Computed values

According to GLLB-SC, AlGaN2 (R-3m) (under 6 GPa pressure) has a theoretical band gap of 4.52 eV.

At the vdW-DF-cx level, ZrCs2Cl6 (P-3m1) (+1.5% axial strain in the [1-100] direction) shows a theoretical smallest direct gap of 3.638 eV. Experimentally, ZrCs2Cl6 (Fm-3m) has an optical gap of 4.77 eV (nanostructure, UV-visible absorption onset).

According to optB88-vdW, AgCuBa2C (P4/mmm) has a density of states within about 0.2 eV of the Fermi level of 0.482 states/eV per atom.

At the DFT (PBEsol) level, Sb4AlNAs4 (I-4) (+0.5% axial strain in the [110] direction) shows a volume of 23.7 Å³ per atom.

According to evGW0@r2SCAN, AlIrHfMg (F-43m) has a theoretical band gap of 1.55 eV.

At the DFT (PBEsol) level, ScGaCu2O4 (P-6m2) (2 + 2 superlattice) shows a shear modulus (Hill average) of 49.92 GPa, a Young's modulus (Hill average) of 135.1 GPa, a Poisson's ratio (Hill average) of 0.353, a longitudinal speed of sound in a polycrystal of 6.397 km/s, a transverse speed of sound in a polycrystal of 3.046 km/s and an elastic Debye temperature of 448.1 K.

At the TPSS level, HfGa2ZnN4 (I-42m) shows a theoretical band gap of 2.13 eV.

At the HSE06 hybrid DFT level, Zn2CdSe3 (P3m1) (under 1.5 GPa pressure) (remark: without LO-TO splitting) shows a top optical phonon of 234 cm⁻¹.

According to DFT-LDA, Bi3GaIn2 (I-4m2) has an energy of formation of 0.02 eV per atom.

At the PET-OMat-S (machine-learned potential) level, Mn2Ge3S2Se3 (R3m) (under 0.5 GPa pressure) shows a volume of 20.5 Å³ per atom.

According to r2SCAN meta-GGA, Rh3La2Ge (R-3m) ((0001)-plane biaxial strain: -1.5%) (remark: without LO-TO splitting) has a top optical phonon of 252 cm⁻¹.

At the r2SCAN-L level, Zn2STe (R3m) (+2% biaxial strain in the (10-10) plane) shows a theoretical smallest direct gap of 0.432 eV.